{"formula": "HNaSn", "sg": "P2₁/m", "xc": "MACE-MPA-0 (machine-learned potential)", "V/N [Å3/atom]": 21.5}
{"formula": "CGeSi₆", "sg": "P3m1", "xc": "r2SCAN+rVV10", "DOS near E_F (about ±0.2 eV) [states/eV per atom]": 0.075}
{"formula": "ordered PbSe₀.₅Te₀.₅", "sg": "Pmm2", "xc": "PET-MAD-S 1.6 (machine-learned potential)", "V/N [Å3/atom]": 33.1}
{"formula": "PtS₃SeSn", "sg": "Pm", "xc": "r2SCAN+D3(BJ)", "V/N [Å3/atom]": 21.7}
{"formula": "CaPtWO6", "sg": "P312", "xc": "HSE06", "V/N [Å3/atom]": 13.0}
{"formula": "ordered Si₀.₅Ge₀.₅", "sg": "Pmma", "xc": "HSE06", "remark": "doubtful: it includes the strain energy of another functional's geometry", "formation energy per atom [eV atom⁻¹]": 0.01}
{"formula": "hexagonal ILiO₃", "xc": "optB88-vdW", "theoretical bandgap [eV]": 2.52, "measured": "optical gap 4.0 eV (single crystal, approximate one-photon absorption edge)"}
{"formula": "H₂I₄LiRb", "sg": "I222", "xc": "r2SCAN", "remark": "without LO-TO splitting", "top zone-centre optical mode [1/cm]": 772}
{"formula": "RbCl2", "sg": "I4/mmm", "xc": "mBEEF", "V/N [Å3/atom]": 36.9}
{"formula": "CGe₂Pb₂Si", "sg": "P3m1", "xc": "MS-PBEl", "formation energy per atom [eV atom⁻¹]": 0.66}
{"formula": "B19 AuCd", "xc": "r2SCAN", "electrical resistivity at 300 K [μΩ-cm]": 7.4}
{"formula": "CaCdGe", "sg": "P4/nmm", "xc": "r2SCAN", "formation energy per atom [eV atom⁻¹]": -0.52}
{"formula": "ordered Mg₀.₅Zn₀.₅Sc", "sg": "Fm-3m", "xc": "r2SCAN", "theoretical density [g/cm^3]": 3.630, "average distance from each atom to its closest neighbor [Å]": 2.988, "unit-cell parameter a [Å]": 6.901, "mean Zn-site bond distance (CN = 8) [Å]": 2.988}
{"formula": "BNi₃", "sg": "R-3c", "case": "on the lattice of Ni3C", "xc": "r2SCAN", "wavenumber of the lowest-lying optical phonon at the Brillouin zone centre (negative if imaginary) [1/cm]": 60.90}
{"formula": "Ba₂HgP₂", "sg": "I4/mmm", "xc": "PET-OMat-S (machine-learned potential)", "Voigt–Reuss–Hill shear modulus [GPa]": 10.05, "VRH Young's modulus [GPa]": 26.91, "elastic stiffness coefficient c11 [GPa]": 55.20, "elastic stiffness coefficient c12 [GPa]": 22.81, "elastic stiffness coefficient c13 [GPa]": 6.30, "elastic stiffness coefficient c33 [GPa]": 68.44}
{"formula": "Si₂Ti₂V", "sg": "P4/mbm", "case": "-1% uniaxial strain along [110]", "xc": "BEEF-vdW", "V/N [Å3/atom]": 14.5}
{"formula": "Ag₂F₆GaLi", "sg": "Fm-3m", "xc": "MS2", "average electron effective mass [mₑ]": 0.45}
{"formula": "CaMgSe₂", "sg": "C2/m", "xc": "HSE06", "theoretical bandgap [eV]": 2.99}
{"formula": "CoCu₂In₂", "sg": "P3m1", "xc": "PBEsol+DMFT", "maximum dynamically screened moment of a d shell in the paramagnetic state [Bohr magnetons]": 0.469, "maximum equal-time d-shell moment [Bohr magnetons]": 1.441, "QP mass enhancement": 1.528}
{"formula": "CrO₃Pr", "sg": "R-3c", "xc": "PBEsol", "V/N [Å3/atom]": 11.2, "measured": "CrO3Pr (Pm-3m): volume 11.77 Å³/atom (diffraction)"}
{"formula": "Ga₄MgO₇", "sg": "C2/c", "case": "at 3 GPa", "xc": "r2SCAN", "maximum first-shell Ga–neighbour separation r_max [Å]": 1.874, "dilatation ΔV/V [%]": -2.266}
{"formula": "CLYC (Cl₆Cs₂LiY)", "xc": "LDA", "V/N [Å3/atom]": 26.0, "measured": "volume 28.82 Å³/atom (diffraction)"}
{"formula": "Cl₆Cs₂GaLi", "sg": "P-3m1", "xc": "PBEsol", "wavenumber of the lowest-lying optical phonon at the Brillouin zone centre (negative if imaginary) [1/cm]": 37.83, "relative permittivity ε_r (electronic contribution, averaged over directions)": 3.021, "long-wavelength refractive index n_∞ averaged over polarisation directions": 1.738, "signed birefringence (n_ε − n_ω)": 0.001}
{"formula": "As₃BiTl₄", "sg": "P-43m", "xc": "LDA", "remark": "without LO-TO splitting", "top zone-centre optical mode [1/cm]": 179}
{"formula": "Ag₂In₂SbSn", "sg": "P-4m2", "xc": "r2SCAN", "formation energy per atom [eV atom⁻¹]": 0.03}
{"formula": "LuMg₂NbO₆", "sg": "R3", "xc": "HSE06", "theoretical bandgap [eV]": 5.42}
{"formula": "Cd₂Te₃Zn", "sg": "P3m1", "xc": "Stillinger-Weber (force field)", "remark": "without LO-TO splitting", "top zone-centre optical mode [1/cm]": 263}
{"formula": "CsScTe2", "sg": "P63/mmc", "xc": "HSE06", "average electron effective mass [mₑ]": 0.52}
{"formula": "B3 OZn", "case": "+1.5% uniaxial strain along [001]", "xc": "PBEsol", "remark": "without LO-TO splitting", "top zone-centre optical mode [1/cm]": 393, "measured": "OZn (P63mc): highest zone-centre phonon 552 cm⁻¹ (the silent B1 mode, at 10 K, by inelastic neutron scattering, on a single crystal)"}
{"formula": "CsMg₂NaSb₂", "sg": "P4mm", "xc": "PBEsol", "theoretical bandgap [eV]": 0.85}
{"formula": "C₃TaTiW", "sg": "P-6", "xc": "r2SCAN", "wavenumber of the lowest-lying optical phonon at the Brillouin zone centre (negative if imaginary) [1/cm]": 73.75}
{"formula": "TaPt2S3Se3", "sg": "Cm", "xc": "r2SCAN+D3(BJ)", "unit-cell parameter a [Å]": 12.95, "lattice parameter b [Å]": 3.551, "cell parameter along the c axis [Å]": 8.381, "theoretical density [g/cm^3]": 8.091, "average distance from each atom to its closest neighbor [Å]": 2.425, "angle between the a and c axes of the conventional cell [deg]": 105.6}